DFT results

HSE run on tetragonal TiIrCoGe (I4̄m2), -1% uniaxial strain along [001] finished: volume per atom = 13.2 Å^3/atom
HSE run on MgZn2O3 (I4/mmm), at 1.5 GPa finished: computed band gap E_g = 3.43 eV; vs expt.: MgZn2O3 (alloy, P63mc): band gap 3.99 eV (film, optical transmission)
GGA-PBEsol run on orthorhombic MgTi₂O₄ (Cmcm) finished: average DOS within approximately ±0.4 eV of the Fermi level = 0.397 states/eV per atom, frequency of the highest optical mode at Γ in the computed cell = 640.3 cm⁻¹
optB86b-vdW run on W, +1% uniaxial strain along [111] finished: in-plane ρ_0 × λ (⊥ c) = 8.132 10⁻¹⁶ Ω m², c-axis resistivity scaling figure of merit (ρ_0λ) = 8.149 10⁻¹⁶ Ω m², ΔE vs. the undeformed cell = 1.566 meV per atom, tension-positive uniaxial stress = 3.351 GPa
M08-HX run on trigonal SrHgAsH (P3m1) finished: computed band gap E_g = 3.16 eV
r²SCAN run on tetragonal VCo₃Zn₂ (P4/mmm) (remark: without LO-TO splitting) finished: highest optical phonon frequency at Γ = 303 cm⁻¹
HSE run on trigonal Zr₄Sn₂CN (P3̄m1) finished: K_0 = 147 GPa
GGA-PBEsol run on Mg3ZnO4 (R-3m), -0.5% uniaxial strain along [0001] finished: ΔE vs. the undeformed cell = 0.291 meV per atom, tension-positive uniaxial stress = -1.515 GPa
HSE06+D3(BJ) run on Rh3P3I5Br (P31m) finished: computed lowest direct bandgap = 0.477 eV, directionally averaged hole effective mass (harmonic mean) = 0.430 m_0
HSE run on tetragonal Hf₂NiGa (P4/mmm) finished: wavenumber of the lowest-lying optical phonon at the Brillouin zone centre (negative if imaginary) = 74.34 cm⁻¹
HSE run on triclinic BaB₂SiTe₆ (P1), on the lattice of BaB2SiSe6 finished: computed lowest direct bandgap = 1.414 eV
LDA run on rhombohedral Mg₂Pb₂SnS₅ (R3m), at 4 GPa finished: volume per atom = 20.7 Å^3/atom
DD-RSH-CAM run on tetragonal GaAlN₂ (I4̄2d), +2.4% biaxial strain in the (100) plane finished: computed band gap E_g = 4.47 eV
r²SCAN run on orthorhombic Sr₂Ru₄Ge₂AsP (Amm2), -2% biaxial strain in the (100) plane finished: volume per atom = 18.3 Å^3/atom
PET-OMat-S (machine-learned potential) run on orthorhombic Zr₂Nb₂SnGe (Cmcm) finished: θ_D^el = 317.9 K
r²SCAN run on tetragonal Al₂B₃N₅ (I4̄m2), at 8 GPa finished: lattice parameter along the a axis = 2.718 angstrom, cell parameter along the c axis = 19.93 angstrom, calculated density = 3.529 g/cm3, average distance from each atom to its closest neighbor = 1.667 angstrom, shortest N–neighbor distance in the first coordination shell = 1.608 angstrom, distance from N to its farthest first-shell neighbor = 1.803 angstrom